## LuSb2O4Cl (No. 123)
LDA (VWN) results
computed band gap Eg: 0.84 eV

## BaSrHf3Se8 (No. 8)
r2SCAN meta-GGA results
computed band gap Eg: 1.64 eV

## Sc3Ir2In3 (No. 189), constrained to the Ti3Ir2In3 lattice
HSE06 hybrid DFT results
computed band gap Eg: 0.00 eV

## CdSO4 (No. 63)
DFT (PBEsol) results
computed band gap Eg: 3.00 eV

## Mg3HgSe4 (No. 65), constrained to the Mg3HgS4 lattice
HSE06 hybrid DFT results
computed band gap Eg: 0.42 eV

## Nd2PtPdP2 (P-6m2), on the lattice of La2PtPdP2
HSE06 hybrid DFT results
computed band gap Eg: 0.00 eV

## 1T-HfSe2 (P-3m1), +3.6% shear strain between [1-100] and [11-20]
r2SCAN+rVV10 results
computed band gap Eg: 0.63 eV
expt.: unstrained HfSe2 (P-3m1): band gap = 1.13 eV

## YAgSSe (No. 35), +2.25% strain along the [010] axis, no transverse cell relaxation
HSE06 hybrid DFT results
computed band gap Eg: 1.85 eV

## SrAg2GeS4 (I222)
HSE06 hybrid DFT results
computed band gap Eg: 1.42 eV
expt.: SrAg2GeS4 (tetragonal Ag2BaGeS4 type, I-42m): band gap = 1.73 eV (powder, diffuse reflectance)

## layered hexagonal MgMoN2, -1.5% (10-10) biaxial strain
DFT (PBEsol) results
computed band gap Eg: 0.68 eV

## w-BN (P63mc), +2.4% uniaxial strain along [1-100], other dimensions held
WC results
computed band gap Eg: 5.03 eV
expt.: unstrained BN (phase not stated): band gap = 6.4 eV (300 K, indirect)

## Mg2AsP7 (P1), -2% biaxial strain in the (001) plane
PBEsol0+SOC results
computed band gap Eg: 1.52 eV

## CdBe3S3Se (No. 25), uniaxial strain ∥ [100]: -3%
HSE06 hybrid DFT results
computed band gap Eg: 3.34 eV

## LaScTa2O8 (No. 5), -1% (100) biaxial strain
GW (G0W0 from HSE06) results
computed band gap Eg: 5.95 eV

## AsS2 (No. 12)
SCAN+rVV10 results
computed band gap Eg: 0.99 eV

## Ru5PtAl6 (No. 12)
r2SCAN meta-GGA results
computed band gap Eg: 0.00 eV

## TiVO3 (No. 161)
r2SCAN meta-GGA results
remark: not the ground state; doubtful: the gap is so narrow that the bands may be crossed or inverted
computed band gap Eg: 0.10 eV

## alpha-ThSi2-type LaSi2 (No. 141)
DFT (PBEsol) results
computed band gap Eg: 0.00 eV
expt.: band gap = 0 eV (a metal, no gap)

## CoNiZn2 (No. 139)
PBEsol+DMFT results
computed band gap Eg: 0.00 eV

## MgPbSn4Se6 (P2/m), +2.4% shear strain between [001] and [010]
HSE06 hybrid DFT results
computed band gap Eg: 0.00 eV

## CH3Cl (No. 36), at 1.5 gigapascals
GLLB-SC results
computed band gap Eg: 9.00 eV

## LuZr3 (No. 123)
WC results
computed band gap Eg: 0.00 eV

## rutile-type RuO2, uniaxial strain ∥ [100]: +1%
HSE12s results
computed band gap Eg: 0.00 eV
expt.: unstrained RuO2 (P42/mnm): band gap = 0 eV (a metal, no gap)

## Ga3NP2 (No. 21), constrained to the Al3NP2 lattice
B3PW91 results
computed band gap Eg: 1.37 eV

## LaSeCl (No. 216)
DD-r2SCANH results
computed band gap Eg: 4.65 eV

## Mg2SeTe (P4/mmm), +3.38% shear strain between [100] and [001]
DFT-LDA results
computed band gap Eg: 0.50 eV

## GaAlAsSb (No. 26), +0.5% (100) biaxial strain
MVS results
computed band gap Eg: 1.22 eV

## Co2MnIn (No. 225)
HSE06 hybrid DFT results
computed band gap Eg: 0.00 eV

## Co2NiFe3 (C2/m)
PBEsol+SOC results
computed band gap Eg: 0.00 eV

## Hf2ZrIr6Pt3 (No. 12), +0.75% (001) biaxial strain
HSE06 hybrid DFT results
computed band gap Eg: 0.00 eV

## Mg2HgZn2Te5 (No. 160), at 0.5 gigapascals
r2SCAN+SOC results
computed band gap Eg: 0.83 eV

## B3AlNSb3 (No. 160)
HSEsol results
computed band gap Eg: 0.00 eV